{"compound": "CuC2NH2Br", "space_group": "P-1", "system": "-1.2% biaxial strain in the (010) plane", "method": "r2SCAN+D3(BJ)", "lowest q = 0 optical phonon frequency ν_opt (minus sign if imaginary) [1/cm]": 45.25}
{"compound": "Mg₃S₂Se", "space_group": "Immm", "method": "AFQMC", "cohesive energy [eV atom⁻¹]": 3.886}
{"compound": "TiTaGe", "space_group": "I4/mmm", "method": "r2SCAN+rVV10", "average volume per atom [Å³/atom]": 17}
{"compound": "SrAuIn₂Ge", "space_group": "I4mm", "system": "+0.5% uniaxial strain along [110]", "method": "DFT-r2SCAN", "lattice parameter a [Å]": 4.561, "unit-cell edge length c [Å]": 11.86, "D_calc [g/cm^3]": 7.897, "nearest-neighbor distance averaged over all atoms [Å]": 2.812, "minimum first-shell distance around Au [Å]": 2.519, "distance from Au to its farthest first-shell neighbor [Å]": 2.800}
{"compound": "ferroelectric LiNbO₃", "system": "-2% biaxial strain in the (0001) plane", "method": "BLYP", "average volume per atom [Å³/atom]": 11, "measured": "unstrained LiNbO3 (R3c): volume 10.61 Å³/atom (293 K, diffraction)"}
{"compound": "Na₂InLaIBr₅", "space_group": "P1", "method": "r2SCANh", "calculated band gap [eV]": 4.1}
{"compound": "zinc-blende Si₀.₅Ge₀.₅", "space_group": "F-43m", "system": "+0.5% biaxial strain in the (111) plane", "method": "GFN1-xTB (tight binding)", "average volume per atom [Å³/atom]": 23}
{"compound": "Zr₂ZnN", "space_group": "P6₃/mmc", "method": "revTPSS", "calculated band gap [eV]": 0.0}